Simulation summary

Na₂Ga₂S₃Se in P3m1, P = 3 GPa by rev-vdW-DF2 -> volume 23 Å³/atom
Si₂GeAl in Cm by PBEsol -> volume 17 Å³/atom
CaZr₂SO₈ in Cmmm by r2SCAN -> volume 11 Å³/atom
Cd4Se3Te in Cm by BEEF-vdW -> volume 32 Å³/atom
In₂AlGaN₃As in Pm by r2SCAN -> volume 16 Å³/atom
Rb₂NaZnF₆ in Fm-3m by PBEsol -> volume 15 Å³/atom
PbS in P2₁/m, P = 1.5 GPa by LDA -> volume 26 Å³/atom; vs observed: PbS (Fm-3m) at ambient pressure: volume 25.98 Å³/atom (200 K, diffraction)
BaIrRhO₆ in P312 by SevenNet-0 (machine-learned potential) -> volume 16 Å³/atom
Ga4BiSb3 in P-43m by PBEsol -> volume 29 Å³/atom
BaCaMg in Imma by r2SCAN -> volume 43 Å³/atom
LiHgCl3 in C2/m by PET-OMat-S+D3(BJ) (machine-learned potential) -> volume 24 Å³/atom
15R-SiC in R3m, [11-20] axis strained uniaxially by +1.6% by non-SCC DFTB (tight binding) -> volume 11 Å³/atom; vs observed: unstrained SiC (P3m1): volume 10.34 Å³/atom (diffraction)